Simulation summary

formula  symmetry  functional  result  measured
merenskyite (PdTe2)  -  r²SCAN, for the best-conducting or the mean polarisation  lowest plasmon energy (best-conducting or mean polarization) 18.61 eV  -
Cs2KVF6  #225  PET-OMat, Reuss's bound at 300 K (on a structure that the potential relaxed and DFT didn't)  MLIP-predicted bulk modulus (Reuss average) at room temperature 29 GPa  -
PdZr2SeS3  #6  r²SCAN, averaged at 300 K  direction-averaged hole mass 0.58 m_0  -
KNa2BAs2  I4/mmm  r²SCAN+rVV10  enthalpy of formation -0.4 eV/atom  -
RbBi2F7  Cmcm  HSE06  computed direct band gap 6.71 eV; computed band gap with SOC 5.71 eV  -
NaNO3  Cc  PBEsol  mass density 2.19 g/cm^3  NaNO3 (R-3c): density = 2.27 g/cm³ (293 K)
Ta4PTe4  #124  PBEsol  enthalpy of formation -0.5 eV/atom  -
PbReO4I  #156  r²SCAN+rVV10  enthalpy of formation -1.5 eV/atom  -
Mg2ScSbO6  #146  HSE06  computed direct band gap 5.90 eV; computed band gap with SOC 5.82 eV; mass density 4.73 g/cm^3; ΔE vs. competing phases -5 meV atom⁻¹  -
SbF3  Pnma  HSE06+D3  computed electronic band gap 5.7 eV  SbF3 (Ama2): optical gap = 4.3 eV (UV-vis-NIR absorption edge)
fergusonite HoNbO4  -  r2SCAN  ε_∞ 4.51; wavenumber of the softest optical phonon 119 1/cm; highest zone-centre vibrational frequency including the LO shift 845 1/cm; maximum principal refractive index n_max 2.19; max. principal BEC of Nb 6.36 e  -
Ta2Co2NiGe  #63  r2SCAN  enthalpy of formation -0.3 eV/atom  -
LiRhCuGe  #62  r2SCAN  volume per atom 13 Å³ per atom  -
TiPdP  #62  r2SCAN  mass density 7.14 g/cm^3; ΔE vs. competing phases 12 meV atom⁻¹; atomisation energy per atom 5.03 eV/atom; electronic DOS g(E_F) 0.46 per eV per atom  -
In2AlAsTe3  #6  HSE06  enthalpy of formation -0.5 eV/atom  -
PbAu2Cl8  #97  HSE06  computed direct band gap 2.45 eV  -
ZnICl  #144  r²SCAN+rVV10  static dielectric constant 6  -
AuSiP  #160  optB86b-vdW  computed electronic band gap 0.8 eV  -
Lu2IrPd  #123  r2SCAN  volume per atom 19 Å³ per atom  -
Ba2SiSe3F2  #62  r2SCAN  magnetization M 0.0 μB/atom  -
Cd2Al3O6  I-43m  an independent-particle absorption spectrum (r²SCAN, shifted to HSE06's gap)  Δn(589 nm) 0.000; optical constant n at 589 nm 1.93; computed absorption onset offset E_onset − E_g 0.06 eV  -
LaBi2O4Cl  #123  r2SCAN  mass density 7.62 g/cm^3; atomisation energy per atom 4.82 eV/atom  -
Ba4AlSi3  #38  r²SCAN, from the Fermi surface  average unscreened plasma frequency 1.60 eV  -
Sr2ScO2(AsO4)  Cmc21  r2SCAN  enthalpy of formation -2.8 eV/atom  -